Simulation summary

Co<sub>8</sub>Pd [I4/mmm], ε<sub>biax</sub> = +2% in the (001) plane
functional: r²SCAN+rVV10
net magnetization: 1.70 μB/atom

inverse Heusler CoFe<sub>2</sub>Si [F-43m], ε<sub>biax</sub> = +0.75% in the (001) plane
functional: SCAN
net magnetization: 1.26 μB/atom
experimental value: unstrained CoFe2Si (F-43m): saturation moment per atom 1.3 μB (polycrystal, 1.8 K, SQUID magnetometry)